Simulation summary

crystal  symmetry  system  theory  remark  result  experimental value
Mg4IrPtSi2  P-6m2  neutral Si vacancy (next to 3 Pt), 32-atom cell  HSE06  -  average DOS within approximately ±0.4 eV of the Fermi level 0.225 states/eV per atom  -
TiPd$_{12}$Sn$_{3}$  P4/mmm, tetragonal  Sn-site Sb (SbSn) (site 2 of 2), site fraction 1/6  r²SCAN+D3(BJ)+SOC  -  average DOS within approximately ±0.4 eV of the Fermi level 0.302 states/eV per atom  -
LiBaAlF$_{6}$  P312, trigonal  (11-20)-oriented surface, thickness t = 5.1 Å  r²SCAN  -  average nearest-neighbor distance 1.830 Å; film thickness t from the outermost nuclear positions 4.782 Å; closest atom–atom distance 1.714 Å  -
Cr$_{2}$Mn  -  thin film exposing the (0001) face, ~12 Å thick ({111} of the parent cubic lattice), outermost Cr replaced by W  PBEsol+DMFT  -  theoretical E$_{gap}$ 0.00 eV  -
Ga$_{3}$AlN$_{3}$As  Pm, monoclinic  -  r²SCAN  -  mean nearest-neighbour (NN) distance of nitrogen for a coordination number of 4 2.002 Å  -
Zr$_{3}$Nb$_{2}$N$_{5}$  C2/m, monoclinic  (1 0 0)-oriented surface, thickness t = 18.4 Å  vdW-DF-C09  doubtful: it includes the strain energy of another functional's geometry  E$_{surf}$ 3.05 J m⁻²  -
Cr$_{2}$AgSe$_{4}$  I4$_{1}$/amd, tetragonal  Ag-site Pd (PdAg), site fraction 1/4  OFR2  -  average DOS within approximately ±0.4 eV of the Fermi level 0.401 states/eV per atom; spin polarization near E$_{F}$ 44.39 %; total magnetic moment per cell 20.88 μB; maximum local spin moment 2.909 μB  -
Cs2LiYI6  Fm-3m  -  HSE06  -  theoretical largest gap near E$_{F}$ 4.033 eV; theoretical ε(lowest unoccupied) − ε(highest occupied) 4.033 eV  -
stannite Cu$_{2}$CdSnSe$_{4}$  I-42m, tetragonal  Cu-site Mn (MnCu), with 10% manganese  HSE06  doubtful: the moment doesn't fit the electron count, so bands are partly filled on this k-mesh  theoretical largest gap near E$_{F}$ 0.485 eV; theoretical ε(lowest unoccupied) − ε(highest occupied) 0.000 eV; total magnetic moment per cell 4.75 μB; maximum local spin moment 4.454 μB  undoped Cu2CdSnSe4 (I-42m): band gap 0.89 eV
Cs$_{2}$LiCrI$_{6}$  P-3m1, trigonal  -  PBEsol+DMFT  -  largest local d moment surviving at long times in the paramagnet 3.387 μB; largest instantaneous d-shell moment m$_{inst}$ 3.564 μB  -
InSb3SeTe5  R3m  neutral Se-on-Te antisite (site 4 of 5), 40-atom cell, from the pure elements  r²SCAN+D3(BJ)  -  energy of formation -0.17 eV  -
L12 Ni$_{3}$Ge  -  Ge-site As (AsGe), with 12.5% arsenic  BEEF-vdW  doubtful: the average over energy may be far from the value at the Fermi level itself, and can even change the other way  average DOS within approximately ±0.4 eV of the Fermi level 0.708 states/eV per atom  -
SrPdCuAsSb  P4/nmm  -  PET-OMat-S (machine-learned potential)  -  elastic modulus C$_{44}$ 23.97 GPa; Poisson's ratio ν$_{H}$ in the Hill approximation 0.363; isotropic aggregate V$_{P}$ 3.839 km s⁻¹; transverse elastic wave velocity in the polycrystal 1.781 km s⁻¹; θ$_{D}$ from the mean sound velocity 214.9 K  -
PdAu3Cu3Sn5  Cm  neutral Cu vacancy (next to 1 Au, 1 Cu, 1 Pd and 5 Sn), 36-atom cell, from the pure elements  HSE06  doubtful: it includes the strain energy of another functional's geometry  energy of formation 0.46 eV  -
Nb$_{6}$WRh  I4/mmm, tetragonal  -  PBEsol  -  average DOS within approximately ±0.4 eV of the Fermi level 0.787 states/eV per atom  -
Mg6AuGa  I4/mmm  -  HSE06  doubtful: it includes the strain energy of another functional's geometry  formation energy from the elements -0.17 eV per atom  -